crystal	space group	system	measured	method	remark	result
HgSiBi₂	P3m1	-	-	GGA-PBEsol	-	density of states within about 0.2 eV of the Fermi level 0.514 states/eV per atom; mean Fermi velocity 4.558 10⁵ m/s
silicon carbide	Cm	uniaxially strained by -0.8% along [010]	-	Tersoff (force field)	doubtful: it relaxed to a cell whose proportions differ from the given one's by over 8%	energy relative to the unstrained cell 0.524 meV/atom; uniaxial stress, positive in tension -1.920 GPa
WMoN₂	Pmm2	uniaxially strained by -0.5% along [001]	-	GGA-PBE	-	density of states within about 0.2 eV of the Fermi level 0.531 states/eV per atom; mean Fermi velocity 5.372 10⁵ m/s; energy relative to the unstrained cell 0.426 meV/atom; uniaxial stress, positive in tension -2.584 GPa
TaGeSi	I4mm	uniaxially strained by -2% along [110]	-	GGA-PBEsol	-	volume 14.9 Å³/atom
BaNiS₂	P4/nmm	uniaxially strained by +2% along [110]	unstrained BaNiS2 (P4/nmm): volume = 21.82 Å³/atom (diffraction)	GGA-PBEsol	-	volume 20.9 Å³/atom
LaY₃Pt₄Bi₄	Cm	-	-	PET-OMAD-S (machine-learned potential)	-	energy of formation -1.04 eV/atom
V4Ni3P8	P-4m2	-	-	GGA-PBE	-	largest spin moment on one atom 0.000 μB
V₃Mn₃Sn₂	Amm2	under biaxial strain of +1.6% in the (001) plane	-	r²SCAN	doubtful	density of states within about 0.2 eV of the Fermi level 0.836 states/eV per atom; spin polarisation near the Fermi level 27.37 %; largest spin moment on one atom 2.740 μB
Ti₄MoN₅	P6̄m2	-	-	PET-OMat-S (machine-learned potential)	-	bulk modulus 274 GPa
NiBrI	R3m	-2% biaxial strain in the (0001) plane	-	rev-vdW-DF2	-	lattice constant a 3.721 Å; lattice constant c 18.60 Å; density 5.930 g/cm³; mean distance to the nearest neighbour 2.596 Å; shortest distance from Ni to its first shell of neighbours 2.565 Å; longest distance from Ni to its first shell of neighbours 2.658 Å
In3ScO6	R3	-	-	MACE-MPA-0+D3(BJ) (machine-learned potential)	without LO-TO splitting	top optical phonon 600 cm-1
GeSiO₄	P2₁	under biaxial strain of -0.75% in the (001) plane	-	PET-OMat-S+D3(BJ) (machine-learned potential)	-	energy relative to the unstrained cell 0.289 meV/atom; mean in-plane stress, positive in tension -0.445 GPa
HfW₂TiSi₄	Pmm2	at 10 GPa	-	DFT-LDA	-	density of states within about 0.2 eV of the Fermi level 0.387 states/eV per atom
CaTi4P6O24	R-3	+2.25% uniaxial strain along [0001], other dimensions held	-	PW91	doubtful	hole mass (harmonic mean over directions) 5.715 m_e
TaMnIrAl	F4̄3m	-	-	GGA-PBE	-	calculated band gap 0.00 eV
Ru₈GeSi₇	Cm	-	-	MACE-MPA-0 (machine-learned potential)	-	volume 14.0 Å³/atom
H-phase Ti₂AlN	-	under biaxial strain of +0.5% in the (101̄0) plane	-	GGA-PBEsol	-	volume 13.0 Å³/atom
B3 beryllium sulfide	-	-	-	GGA-PBEsol	-	mean electronic relative permittivity 5.386; long-wavelength refractive index (mean over directions) 2.321; birefringence (extraordinary less ordinary index) 0.000
ScSbSeTe₂	-	atomically thin sheet, biaxial in-plane strain ε = +2.4%	-	PET-OMAD-S (machine-learned potential)	-	lowest optical phonon at the zone centre (negative if imaginary) 43.89 cm⁻¹
orthoferrite SmFeO₃	Pnma	-	a = 5.592, b = 7.706, c = 5.398 Å (diffraction, on the paper's own axes)	PBE+U	-	lattice constant a 5.670 Å; lattice constant b 7.780 Å; lattice constant c 5.421 Å
MgZnO₂	C2	-	-	GGA-PBEsol	-	energy of formation -2.09 eV/atom
In₂AlN₃	Cmc2₁	under biaxial strain of -0.8% in the (100) plane	-	PW91	-	volume 13.8 Å³/atom
InB₃N₂P₂	P3m1	-	-	PET-OMat-S (machine-learned potential)	doubtful: it includes the strain energy of another functional's geometry	energy of formation -0.03 eV/atom
B2 rhodium aluminide	Pm3̄m	-	-	r²SCAN	-	density of states within about 0.2 eV of the Fermi level 0.242 states/eV per atom; mean Fermi velocity 6.121 10⁵ m/s